* Ag3Sb in P-6m2, (0001)-plane biaxial strain: +1%: GGA-PBE (remark: doubtful) electronic DOS in a window of about ±0.2 eV centered on the Fermi energy 0.354 states/eV per atom, average Fermi velocity 9.556 10⁵ m/s
* tetragonal SrRuO3 in I4/mcm: LDA electronic DOS in a window of about ±0.2 eV centered on the Fermi energy 0.677 states/eV per atom, spin polarization near the Fermi level -14.94 %, maximum local spin moment 0.975 μ_B; vs experiment: SrRuO3 (perovskite, Pnma): ordered moment 1.4 μB (for Ru, neutron diffraction)
* MgSnAs2 in R3m, under uniaxial strain of -4.5% in the [0001] direction, other dimensions fixed: GGA-PBE (remark: doubtful) electronic DOS in a window of about ±0.2 eV centered on the Fermi energy 0.043 states/eV per atom
* BaHg2SnO5 in P3m1: revPBE+D3(BJ) (remark: doubtful) electronic DOS in a window of about ±0.2 eV centered on the Fermi energy 0.196 states/eV per atom
* V6Zn2CSe in P4/mmm, in the unit cell of Mn6Zn2CSe: GGA-PBEsol electronic DOS in a window of about ±0.2 eV centered on the Fermi energy 1.245 states/eV per atom, spin polarization near the Fermi level 9.51 %, maximum local spin moment 0.322 μ_B
* Fe3Ir3AsP2 in Pm: GGA-PBE electronic DOS in a window of about ±0.2 eV centered on the Fermi energy 0.455 states/eV per atom, spin polarization near the Fermi level -66.29 %, maximum local spin moment 2.471 μ_B
* PtNi3GeSi3 in Pm, uniaxial [001] strain of +1.5%: r²SCAN electronic DOS in a window of about ±0.2 eV centered on the Fermi energy 0.322 states/eV per atom, strain energy per atom 1.560 meV/atom, uniaxial normal stress (compression negative) 2.344 GPa
* NiFe in P4/nmm, +2% biaxial strain in the (110) plane: GGA-PBEsol electronic DOS in a window of about ±0.2 eV centered on the Fermi energy 0.951 states/eV per atom, average Fermi velocity 2.981 10⁵ m/s, spin polarization near the Fermi level -43.54 %, maximum local spin moment 2.523 μ_B; vs experiment: unstrained NiFe (alloy, Fm-3m): ordered moment 2.6 μB (for Fe, neutron diffuse scattering)
* Ag3Sn in Pm-3m: optB88-vdW electronic DOS in a window of about ±0.2 eV centered on the Fermi energy 0.331 states/eV per atom, polycrystalline shear modulus in the Voigt-Reuss-Hill approximation 17.76 GPa, Young's modulus (Voigt–Reuss–Hill average) 49.54 GPa, elastic constant C11 93.28 GPa, elastic constant C12 71.31 GPa, elastic constant C44 24.50 GPa; vs experiment: Ag3Sn (Pmmn): Young's modulus 99 GPa (296 K)
* MoCoSi in P-62m: LDA electronic DOS in a window of about ±0.2 eV centered on the Fermi energy 1.154 states/eV per atom
* Li2CoNiO4 in P-3m1: GGA-PBE electronic DOS in a window of about ±0.2 eV centered on the Fermi energy 0.492 states/eV per atom, spin polarization near the Fermi level 78.98 %, maximum local spin moment 0.781 μ_B
* LiAuCu in Imma: LDA electronic DOS in a window of about ±0.2 eV centered on the Fermi energy 0.300 states/eV per atom
* InLiSe in P4/mmm: r²SCAN electronic DOS in a window of about ±0.2 eV centered on the Fermi energy 0.322 states/eV per atom, average Fermi velocity 7.218 10⁵ m/s
* CsCl-type ZrOs: rSCAN electronic DOS in a window of about ±0.2 eV centered on the Fermi energy 0.176 states/eV per atom, average Fermi velocity 9.627 10⁵ m/s
* purple plague (AuAl2), uniaxial [001] strain of -0.8%: GGA-PBE electronic DOS in a window of about ±0.2 eV centered on the Fermi energy 0.306 states/eV per atom, average Fermi velocity 10.84 10⁵ m/s, strain energy per atom 0.224 meV/atom, uniaxial normal stress (compression negative) -0.511 GPa
* WN in I4/mmm, (001)-plane biaxial strain: -1.2%: LDA electronic DOS in a window of about ±0.2 eV centered on the Fermi energy 0.352 states/eV per atom, strain energy per atom 7.877 meV/atom, average in-plane stress (σ_xx + σ_yy)/2 (tensile > 0) -9.446 GPa
* NiAs-type ScTe in P63/mmc, started as NiAs type: GGA-PBE electronic DOS in a window of about ±0.2 eV centered on the Fermi energy 0.801 states/eV per atom, average Fermi velocity 3.313 10⁵ m/s
* Be2Si in Fm-3m, +1% biaxial strain in the (001) plane, other dimensions held: PW91 electronic DOS in a window of about ±0.2 eV centered on the Fermi energy 0.135 states/eV per atom
* PtNiGeSi in Pmn21, +3% uniaxial strain along [010]: GGA-PBE electronic DOS in a window of about ±0.2 eV centered on the Fermi energy 0.315 states/eV per atom, strain energy per atom 4.083 meV/atom, uniaxial normal stress (compression negative) 3.152 GPa
* HfMoSe3Te in P3m1: r2SCAN+rVV10 electronic DOS in a window of about ±0.2 eV centered on the Fermi energy 0.282 states/eV per atom
* RuIrNi in I4mm, in the unit cell of RuCoNi: WC electronic DOS in a window of about ±0.2 eV centered on the Fermi energy 1.156 states/eV per atom, average Fermi velocity 4.206 10⁵ m/s
* TaSnS3Se, two-dimensional structure, +4% in-plane biaxial strain: LDA electronic DOS in a window of about ±0.2 eV centered on the Fermi energy 0.334 states/eV per atom
* cuprostibite (Cu2Sb): LDA electronic DOS in a window of about ±0.2 eV centered on the Fermi energy 0.297 states/eV per atom
* Se in R-3m, at 1 GPa: r²SCAN electronic DOS in a window of about ±0.2 eV centered on the Fermi energy 0.448 states/eV per atom, average Fermi velocity 17.01 10⁵ m/s
* HfSi3C2Ge2 in P3m1, at 12 GPa: GGA-PBE electronic DOS in a window of about ±0.2 eV centered on the Fermi energy 0.249 states/eV per atom
* simple cubic Si: SCC-DFTB (tight binding) electronic DOS in a window of about ±0.2 eV centered on the Fermi energy 0.498 states/eV per atom, average Fermi velocity 11.03 10⁵ m/s
* MoRu9 in P-6m2, -1.5% biaxial strain in the (0001) plane, other dimensions held: GGA-PBEsol electronic DOS in a window of about ±0.2 eV centered on the Fermi energy 0.816 states/eV per atom, strain energy per atom 16.16 meV/atom, average in-plane stress (σ_xx + σ_yy)/2 (tensile > 0) -13.21 GPa
* SrZrPd2P2 in R3m: GGA-PBEsol electronic DOS in a window of about ±0.2 eV centered on the Fermi energy 0.156 states/eV per atom
* B2 YZn in Pm-3m, +1% biaxial strain in the (111) plane: GGA-PBE electronic DOS in a window of about ±0.2 eV centered on the Fermi energy 1.139 states/eV per atom, average Fermi velocity 3.028 10⁵ m/s, strain energy per atom 1.787 meV/atom, average in-plane stress (σ_xx + σ_yy)/2 (tensile > 0) 1.268 GPa
* PbSiCSn in P3m1: GGA-PBE electronic DOS in a window of about ±0.2 eV centered on the Fermi energy 0.325 states/eV per atom
* ZrTaVSi6 in P2: r2SCAN+rVV10 electronic DOS in a window of about ±0.2 eV centered on the Fermi energy 0.249 states/eV per atom
* HfRuWN3 in I4mm: r2SCAN+rVV10 electronic DOS in a window of about ±0.2 eV centered on the Fermi energy 0.469 states/eV per atom